Computed values

HSE06 predicts that a FePt3Ga(100) slab (C2/c) (4.4-Å-thick slab) has a computed band gap of 0.0 eV.

HSEsol gives a V2Ir3Zn(110) slab (P4/mmm) (7.9-Å-thick slab) a work function of 5.1 eV.

When YCuO2 (phase not stated) is measured, the optical gap is 3.5 eV. HSE06 predicts that delafossite YCuO2 (R-3m) has a computed band gap of 4.0 eV.

r²SCAN+rVV10+SOC gives a TaNbIn(100) slab (I4mm) (8.7-Å-thick slab) a work function of 3.8 eV.

PBEsol predicts that Cu2HfS3 (P21/m) has a lowest optical phonon at the zone centre (negative if imaginary) of 54.54 cm⁻¹.

PET-OMat-S+D3(BJ) (machine-learned potential) predicts that Cs3RbSn4Bi4 (Cm) has a bulk modulus of 21 GPa.

HLE17 gives NaTbS2 (R-3m) a largest spin moment on one atom of 5.515 μB.

PET-OMat-S (machine-learned potential) gives LuNiGa2 (Cmcm) an energy of formation of -0.6 eV per atom.

r²SCAN+SOC predicts that a B2 VRu(110) slab (Pm-3m) (12.6-Å-thick slab) has a density of states within about 0.2 eV of the Fermi level of 1.273 states/eV per atom.

HSE06 gives Co at the Nb position (CoNb) in layered LiNbO2 (x_Co = 5.56%) a computed gap between filled and empty levels of 0.665 eV, a net spin moment of the cell of 4 μB and a largest spin moment on one atom of 2.479 μB.

mBEEF predicts that AlB2-type NbB2 has a density of states within about 0.4 eV of the Fermi level of 0.319 states/eV per atom.

r²SCAN+rVV10 gives Fe2PtNi4 (Cm) a net moment of 1.3 μB per atom.

r²SCAN0 gives CaH4O2Br2 (C2/m) an onset of strong absorption (10 per μm) of 7.664 eV, a reflectance at 589 nm of 4.920 %, a refractive index at 589 nm of 1.570, an extinction coefficient at 589 nm of 0.000, a refractive index at 193 nm of 1.798 and an extinction coefficient at 193 nm of 0.000.

Experiment gives bulk BaSF (C2/m) a band gap of 2.7 eV (optical reflectance). HSE06 predicts that a BaSF(100) slab (C2/m) (5.9-Å-thick slab) has a computed smallest direct gap of 2.881 eV.

r²SCAN predicts that Sc3Pd2 (P4/mbm) has a volume of 20 Å³ per atom.

r²SCAN predicts that a neutral C-site vacancy (VC) in Zr3C2S (P63/mmc) (48-atom simulation cell) has a mean outward shift of the defect site's first shell of neighbours of 0.082 Å and a largest shift of a host atom of 0.086 Å.

r²SCAN predicts that a Na5InO4(010) slab (Pmmn) (7.6-Å-thick slab) has an ionization potential of 3.7 eV.

HSE06 predicts that a neutral Sc antisite on the Hf site (ScHf) (site 2 of 3) in Sc3Hf5N8 (R-3m) (32-atom supercell, referenced to the pure elements) (remark: doubtful: it includes the strain energy of another functional's geometry) has a defect formation energy of -0.8 eV.

r²SCAN predicts that a neutral Ni-site vacancy (VNi) in YbNi4Au (F-43m) (24-atom supercell, referenced to the pure elements) (remark: doubtful: it includes the strain energy of another functional's geometry) has a defect formation energy of 1.0 eV.

LAK predicts that Br substituting for Se (next to 3 Mg and 3 Pb) in MgPbSe2 (C2/m) (1 in 16) has a computed widest gap near the Fermi level of 1.278 eV and a computed gap between filled and empty levels of 0.000 eV.

SevenNet-l3i5 (machine-learned potential) predicts that a HfFeP(100) slab (Pnma) (6.2-Å-thick slab) has a surface energy of 1.8 J/m².

PBEsol predicts that C substituting for P (site 1 of 2) in Al5P2As2Sb (R3m) (1 in 8) (remark: doubtful: the moment doesn't fit the electron count, so bands are partly filled on this k-mesh) has a net spin moment of the cell of 0.556 μB and a largest spin moment on one atom of 0.060 μB.

HSE06 predicts that Br at the Te position (BrTe) (6-fold site) in a sheet of GdTe3 (1/24 substitution) has a density of states within about 0.4 eV of the Fermi level of 0.191 states/eV per atom, a net spin moment of the cell of 55.81 μB and a largest spin moment on one atom of 7.092 μB.

mTASK gives Ge substituting for C in RbCrC2O6 (R-3) (1 in 8) a net spin moment of the cell of 12 μB and a largest spin moment on one atom of 3.170 μB.